LiNd2IrO6 (P21/c): calculated and measured properties

Volume: calculated: r²SCAN 12.04 Å³/atom; PBE 12.35 Å³/atom | expt.: 12.01 Å³/atom (diffraction)